Crystal, Symmetry, Functional, V/N [A^3/atom], expt.
rock-salt CaTe, "Fm-3m, #225", revTPSS, 32.4, volume = 31.93 Å³/atom (diffraction)
SnGeO2, P21, GGA-PBEsol, 15.9, -